PBE run on ZrSn2Se3S3, sheet (remark: doubtful) finished: ionization potential = 6.18 eV
PBE run on beta-cristobalite SiO2 in I-42d, (110) surface, 7.1 Å film finished: ionization potential = 8.05 eV [expt.: SiO2 (amorphous): ionisation energy 9.4 eV]
SCAN run on wurtzite CdTe (11-20) surface in P6_3mc, 13.8 Å film finished: ionization potential = 5.53 eV [expt.: CdTe (phase not stated): ionisation energy 5.78 eV (p-type, quoted as hole affinity)]
PBEsol run on Sn4GeSeTe4 in R3m, (11-20) surface, 8.7 Å film finished: ionization potential = 4.54 eV
PBE run on GaAl4P5 (1 0 0) surface in Imm2, 5.8 Å film finished: ionization potential = 5.55 eV
PBEsol+U run on WMoS4, sheet finished: ionization potential = 5.81 eV
HSEsol run on Al4PAs2Sb (11-20) surface in R3m, 6.1 Å film (remark: doubtful: the step to a band edge, which was taken from another method's bands, may not hold here) finished: ionization potential = 5.60 eV
PBE run on Sb2POCl (1 0 0) surface in P4/nmm, 3.9 Å film finished: ionization potential = 4.91 eV
r²SCAN run on GaAl4As5 in Cm, (010) surface, 4.0 Å film finished: ionization potential = 5.85 eV
PBE+D3 run on Sb2Te3 in R-3m, sheet, 2 layers finished: ionization potential = 4.65 eV
LDA run on In6Te3Se2S in Cm, sheet, 1 layer (remark: doubtful) finished: ionization potential = 5.42 eV
WC run on cinnabar HgTe (10-10) surface, 17.8 Å film finished: ionization potential = 4.82 eV [expt.: HgTe (F-43m): ionisation energy 5.5 eV (photoelectric threshold)]
LDA run on Tl2SnCl6 in Fm-3m, (111) surface, 5.9 Å film finished: ionization potential = 7.40 eV
HSE06@PBE run on MgZnCl4 in C2/m, sheet, 2 layers finished: ionization potential = 8.94 eV
vdW-DF2 run on MgZnO2, (001) film, about 9 Å thick ({100} on the underlying cubic axes) finished: ionization potential = 4.69 eV
PBE run on GeSiO4 (0 0 1) surface in P2_1/c, 9.4 Å film finished: ionization potential = 7.12 eV
rSCAN run on In2Ga2SeSTe2, sheet (remark: doubtful) finished: ionization potential = 5.71 eV
PBE run on CdZnO2 (11-20) surface in R3m, 5.1 Å film finished: ionization potential = 5.68 eV
PBE0@PBE run on Li2NbBiO6 (11-20) surface in R-3, 5.3 Å film finished: ionization potential = 8.38 eV
LDA run on BaSnS2, (010) film, about 12 Å thick finished: ionization potential = 4.02 eV
r2SCAN+D3(BJ) run on HfSn3S8 in C2/m, sheet, 2 layers finished: ionization potential = 6.92 eV
r²SCAN run on beta-Si3N4 in P63/m, (0001) surface, 7.3 Å film finished: ionization potential = 6.01 eV
HSE06 run on Hg3S2Te in P3m1, (11-20) surface, 4.4 Å film finished: ionization potential = 5.83 eV
r2SCAN+rVV10 run on NiBr2 in R-3m, sheet, 3 layers finished: ionization potential = 6.59 eV
PBEsol run on ZnTa2O6 (0 0 1) surface in C2, 5.8 Å film finished: ionization potential = 5.98 eV
PBEsol run on chalcopyrite-type ZnSnP2 (1 1 0) surface, 7.9 Å film finished: ionization potential = 5.16 eV [expt.: ZnSnP2 (I-42d): ionisation energy 5.2 eV]
LDA run on In2SeS in R3m, sheet, 1 layer (remark: doubtful) finished: ionization potential = 6.39 eV
PW91 run on BaCaF4 (11-20) surface in R-3m, 8.3 Å film finished: ionization potential = 6.52 eV
LDA run on Zr2SnPtSe8, sheet finished: ionization potential = 5.61 eV
rSCAN run on BaHCl in P4/nmm, (100) surface, 4.4 Å film finished: ionization potential = 5.94 eV
HSE06@PBE run on HfZrO4 in P21, (001) surface, 10.6 Å film finished: ionization potential = 5.47 eV
WC+SOC run on zinc-blende GaAs (1 1 0) surface, 16.3 Å film finished: ionization potential = 4.87 eV [expt.: ionisation energy 5.5 eV (zinc blende, single crystal, (110) face, cleaved in UHV)]